[PET-OMAD-S+D3(BJ) (machine-learned potential)] fluorite CdF₂, at 6 GPa: cell volume per atom = 12.3 Å3/atom [observed: CdF2 (Fm-3m) at ambient pressure: volume = 13.03 Å³/atom (diffraction)]
[PBEsol] titanium zirconium nitride (TiZr₂N₃) in I4/mmm, no. 139: density of states N(E) averaged over approximately E_F ± 0.2 eV = 0.369 states/eV per atom, directionally averaged bare plasma frequency = 7.237 eV, ab-plane unscreened plasma frequency = 7.861 eV, intraband plasma frequency ω_p (E ∥ c) = 5.792 eV, mean ρ_0 × λ over crystal directions = 7.451 10⁻¹⁶ Ω m², in-plane ρλ product = 6.543 10⁻¹⁶ Ω m²